Calculated properties

formula & symmetry & case & functional & result & expt. \\
\hline
cadmium(II) sulfide & P4_2/mnm & - & HSE06 & theoretical direct band gap 2.322 eV & CdS (P63mc): band gap = 2.42 eV \\
W6Ag(10-10) surface & R-3 & 3.4-Å-thick slab & HISS & theoretical VBM–CBM gap 0.0 eV & - \\
SrMgPd & - & (100) film, about 8 Å thick & HSE06 & theoretical VBM–CBM gap 0.0 eV & - \\
Sr3MgIn & C2/c & Sn substitutional on In (SnIn), sublattice concentration 1/6 & r2SCAN & substitution energy E_sub -0.6 eV & - \\